DFT results

DFT (LDA) run on Mo2Se3Te [P3m1] finished: theoretical band gap = 0.6 eV; vs expt.: Mo2Se3Te (alloy, P63/mmc): optical gap 1.42 eV (1 layer, photoluminescence peak)
DFT (PBEsol) run on CdGePbS4 [I-4, no. 82], biaxially strained by +2.4% in the (001) plane, cell otherwise fixed finished: theoretical band gap = 2.1 eV
DFT (PBEsol) run on AgBiClP [Pmn21, no. 31] finished: theoretical band gap = 0.7 eV
DFT (PBE) run on VCrB7C [Pm], +2.25% biaxial strain in the (001) plane finished: theoretical band gap = 0.0 eV
WC run on Bi2Te2Se, sheet, +1% biaxial strain in its plane finished: theoretical band gap = 0.8 eV
DFT (PBE) run on As4CZr4 [I4/mmm, no. 139], at 0.5 gigapascals finished: theoretical band gap = 0.0 eV
DFT (PBE) run on MgNaPt4 [P-6, no. 174] finished: theoretical band gap = 0.0 eV
hybrid DFT (HSE06) run on rock-salt CdS [Fm-3m] finished: theoretical band gap = 0.9 eV; vs expt.: CdS (greenockite, P63mc): band gap 2.4 eV
DFT (PBEsol) run on ordered Mg0.5Zn0.5O [P-3m1, no. 164], +2.4% axial strain in the [11-20] direction finished: theoretical band gap = 1.8 eV; vs expt.: Mg0.5Zn0.5O (alloy, P63mc): band gap 4.5 eV (film)
DFT (LDA) run on NbReS2Te2 [P-6m2], at 4 GPa finished: theoretical band gap = 0.0 eV
AM05 run on Cu4Ni [R-3m, no. 166], +2.4% strain along the [0001] axis, no transverse cell relaxation finished: theoretical band gap = 0.0 eV; vs expt.: unstrained Cu0.8Ni0.2 (alloy): band gap 0 eV (metallic, no gap)
GW (G₀W₀@PBEsol) run on B1 yttrium nitride, biaxially strained by +0.8% in the (001) plane finished: theoretical band gap = 0.7 eV; vs expt.: unstrained YN (Fm-3m): band gap 1.5 eV
DFT (PBE) run on GaNbC2 [P63mc], on the lattice of GaVC2 (remark: doubtful: the gap is so narrow that the bands may be crossed or inverted) finished: theoretical band gap = 0.1 eV
DFT (r2SCAN) run on InSnSr [P63/mmc, no. 194] finished: theoretical band gap = 0.0 eV
hybrid DFT (HSE06) run on orthorhombic perovskite barium titanate finished: theoretical band gap = 3.7 eV; vs expt.: BaTiO3 (perovskite, P4mm): band gap 3.3 eV (approximate)
r2SCAN+D3(BJ) run on PbHgSeTe [P63mc], +2.4% biaxial strain in the (0001) plane, other dimensions held finished: theoretical band gap = 0.4 eV
HSE03 run on SnGe2O6 [C222] finished: theoretical band gap = 4.0 eV
r2SCAN+rVV10 run on NbO2 [I41/amd] finished: theoretical band gap = 0.0 eV; vs expt.: NbO2 (I41/a): band gap 0.88 eV
LDA+U run on Na2MgMn3O8 [R-3m] finished: theoretical band gap = 1.2 eV
DFT (LDA) run on NbO8ScTaY [P2, no. 3] finished: theoretical band gap = 3.6 eV
GW (G₀W₀@PBE) run on zinc-blende Si0.5Ge0.5, biaxially strained by +1.5% in the (001) plane, cell otherwise fixed finished: theoretical band gap = 0.9 eV; vs expt.: Si0.5Ge0.5 (alloy, amorphous): optical gap 1.43 eV (film, hydrogenated a-Si,Ge:H, about 50 at.% Ge, magnetron sputtered, Tauc plot)
HSE06@PBE run on Al3AsP2 [Imm2, no. 44] finished: theoretical band gap = 2.2 eV
hybrid DFT (HSE06) run on perovskite-type rubidium niobate [Amm2, no. 38], biaxially strained by -1.5% in the (001) plane finished: theoretical band gap = 3.5 eV
DFT (LDA) run on Nb2O8RuTi [P2/m, no. 10] finished: theoretical band gap = 0.0 eV